formula  space group  system  functional  result  experiment
Lu2O3  Ia-3  -  DFT-HSE06  theoretical Eg (direct) 5.36 eV; theoretical band gap including spin-orbit coupling 5.32 eV  band gap 5.8 eV (cubic)
Cu2AlBSe4  I-4  -  DFT-r2SCAN  theoretical Eg (direct) 1.83 eV  -
RbKTeO4  Ama2  -  DFT-HSE06  theoretical Eg (direct) 4.72 eV; theoretical band gap including spin-orbit coupling 4.70 eV  -
GeVO(PO4)  Pna2_1  -  DFT-HSE06  theoretical Eg (direct) 3.16 eV; density ρ 3.90 g/cc; E_hull (compound itself excluded from the hull) 142 meV/atom  -
tin thiohypodiphosphate (Sn2P2S6)  R-3  spin-paired calculation  HSE06+D3  theoretical Eg (direct) 2.26 eV; density ρ 3.56 g/cc  Sn2P2S6 (monoclinic, first modification): density 3.55 g/cm³ (X-ray density)
Al2GeTe  I-42d  -  DFT-HSE06  theoretical Eg (direct) 1.63 eV; theoretical band gap including spin-orbit coupling 1.47 eV  -
ZrGe2O6  P4_2/mnm  -  DFT-HSE06  theoretical Eg (direct) 4.46 eV  -
Mg2GaSbN4  Pc  -  DFT-HSE06  theoretical Eg (direct) 2.89 eV  -
BaSiN2  Cmce  -  DFT-HSE06  theoretical Eg (direct) 4.30 eV  optical gap 4.1 eV (roughly, at an unstated temperature)
G-La2Si2O7  P21/c  -  DFT-HSE06  theoretical Eg (direct) 6.94 eV; theoretical band gap including spin-orbit coupling 6.94 eV  -
K6Pb2O5  P-1  -  DFT-HSE06  theoretical Eg (direct) 3.09 eV; theoretical band gap including spin-orbit coupling 3.09 eV  -
Cs2Zr(BO3)2  R-3m  -  DFT-HSE06  theoretical Eg (direct) 5.19 eV; theoretical band gap including spin-orbit coupling 5.19 eV  -